ZrTaSi₄ [Amm2]; SevenNet-0 (machine-learned potential); mean atomic volume: 16 Å³/atom
LaLuO₃ [P3m1]; MACE-MPA-0 (machine-learned potential); mean atomic volume: 15 Å³/atom
Ca2Mg2OF6 [Pmmn]; SevenNet-l3i5 (machine-learned potential); mean atomic volume: 13 Å³/atom
In6TeSSe4 [Cm], -1.2% biaxial strain in the (001) plane; PBE+D3(BJ); mean atomic volume: 26 Å³/atom
WMoN₂ [P-3m1], +2.4% (0001) biaxial strain; PET-OMat-S (machine-learned potential); mean atomic volume: 10 Å³/atom
WMoGeSi₃ [Amm2]; WC; mean atomic volume: 14 Å³/atom
MnO [R-3m], -0.5% biaxial strain in the (0001) plane; rigid-ion Morse (force field); mean atomic volume: 11 Å³/atom; vs measured: unstrained MnO (Fm-3m): volume = 10.96 Å³/atom (diffraction)
YTaO₄ [I-4m2], +1.6% (001) biaxial strain; MACE-MPA-0+D3(BJ) (machine-learned potential); mean atomic volume: 15 Å³/atom; vs measured: unstrained YTaO4 (P2/c): volume = 12.22 Å³/atom (diffraction)
1T-TiSe₂ [P-3m1]; r²SCAN+rVV10; mean atomic volume: 22 Å³/atom; vs measured: volume = 21.80 Å³/atom (diffraction)
GeSi₄ [R-3m], -0.75% uniaxial strain parallel to [1-100]; GFN1-xTB (tight binding); mean atomic volume: 22 Å³/atom
alpha-GeTe [R3m]; optB88-vdW; mean atomic volume: 29 Å³/atom; vs measured: GeTe (Fm-3m): volume = 27.16 Å³/atom (diffraction)
In2TeS [Fmmm]; PBEsol; mean atomic volume: 28 Å³/atom
NiCuSe2S2 [P2/m]; PET-OMat-S (machine-learned potential); mean atomic volume: 18 Å³/atom
MnP-type NiSi, +1% uniaxial strain parallel to [010]; PBE; mean atomic volume: 12 Å³/atom; vs measured: unstrained NiSi (Pnma): volume = 12.09 Å³/atom (diffraction)
Cs₂TaCl₆ [Fm-3m]; PBE; mean atomic volume: 33 Å³/atom; vs measured: volume = 30.10 Å³/atom (200 K, diffraction)
Zn₂SnGeO₆ [R3], +1.5% (10-10) biaxial strain; rigid-ion Morse (force field); mean atomic volume: 10 Å³/atom